First-principles data

1. Sc2PCl3 (P4/mmm), +1.5% uniaxial strain along [110]: revPBE atomic volume 24 Å3/atom
2. Pt2Co4IrPd (P2/m): MACE-MPA-0 (machine-learned potential) atomic volume 13 Å3/atom
3. LiPtCdGa (F-43m): PET-OMAD-S (machine-learned potential) (remark: without LO-TO splitting) maximum zone-center phonon frequency (no LO-TO splitting) 333 cm⁻¹
4. ordered Ge0.25Si0.75O2 (P2/m), (001)-plane biaxial strain: +1%: rigid-ion Morse (force field) strain energy per atom 3.059 meV per atom, ⟨σ_∥⟩ (tension positive) 5.705 GPa
5. wurtzite LiBr: DFT (PBEsol) incompressibility 21 GPa [experiment: LiBr (NaCl structure, Fm-3m): bulk modulus 23.8 GPa (298 K, adiabatic)]
6. Au2LiKS2 (Amm2), (001)-plane biaxial strain: +0.8%: DFT (PBE) minimum optical phonon frequency ω_min at the Γ point (imaginary modes negative) -184.6 cm⁻¹
7. NiSi2 (Fm-3m): RPBE mean density of states in a window of roughly ±0.2 eV centred on E_F 0.304 states/eV per atom, average Fermi velocity 6.865 10⁵ m/s
8. Hg5SSe4 (R3m), -2% uniaxial strain along [0001]: DFT (r2SCAN) strain energy per atom 2.107 meV per atom, uniaxial stress σ (positive in tension) -1.079 GPa
9. AlInPAs (P3m1): DFT (PBEsol) formation energy from the elements -0.3 eV per atom
10. ordered In0.5Ga0.5Se, 2D sheet: DFT (PBEsol) (remark: doubtful) ionization potential 6.1 eV
11. Mn3CoLiO8 (R-3m): PBE+U magnetic moment 0.7 μB/atom
12. ZrCoBi (F-43m), -0.5% uniaxial strain along [001]: DFT (PBE) computed electronic band gap 1.0 eV
13. GaIn5N4As2 (P31m): DFT (PBEsol) (remark: without LO-TO splitting) maximum zone-center phonon frequency (no LO-TO splitting) 575 cm⁻¹
14. AlNbB4 (Pmmm): LAK formation energy from the elements -0.3 eV per atom
15. BaCdC2O6 (R-3m): DFT (PBEsol) electron effective mass 0.64 m0
16. HfSi2O6 (C222): DFT (PBE) electron effective mass 0.58 m0
17. Ni5PdFeMn (Amm2), ε_[010] = -3.6%, uniaxial: AM05 magnetic moment 1.2 μB/atom
18. 10H-ZnS (P63mc): DFT (PBEsol) atomic volume 19 Å3/atom [experiment: volume 19.76 Å³/atom (10-layer polytype, diffraction)]
19. AlIn4P3Sb2 (Cm): DFT (PBEsol) density 4.962 g/cm³, average nearest-neighbour interatomic distance 2.537 Å, a 22.33 Å, cell length b 4.263 Å, c lattice constant 6.002 Å, β (conventional cell) 105.4 degrees
20. MnSi2 (I4/mmm): DFT (r2SCAN) computed electronic band gap 0.0 eV
21. PbSnBa2O6 (P4/mmm), external pressure of 2.5 GPa: DFT (PBEsol) (V − V_0)/V_0 -1.863 %
22. GaCu2ScO4 (P312), under biaxial strain of +3% in the (0001) plane, other dimensions fixed: PET-OMAD-S (machine-learned potential) strain energy per atom 18.16 meV per atom, ⟨σ_∥⟩ (tension positive) 7.736 GPa
23. ordered Ge0.75Si0.25 (Cm): DFT (LDA) computed E_g^dir 0.640 eV
24. ordered Hg0.25Zn0.75Te (P3m1): DFT (PBE) density 6.019 g/cm³, average nearest-neighbour interatomic distance 2.702 Å, a 4.440 Å, c lattice constant 14.66 Å, mean distance between the mercury site and the 4 closest atoms 2.825 Å